DFT results

[PET-OMat-S (machine-learned potential)] ZrSi2 (Cmcm): volume per atom = 17 Å³/atom [expt.: volume = 16.71 Å³/atom (diffraction)]
[r²SCAN] AgLaMgP2 (Cm, monoclinic): volume per atom = 22 Å³/atom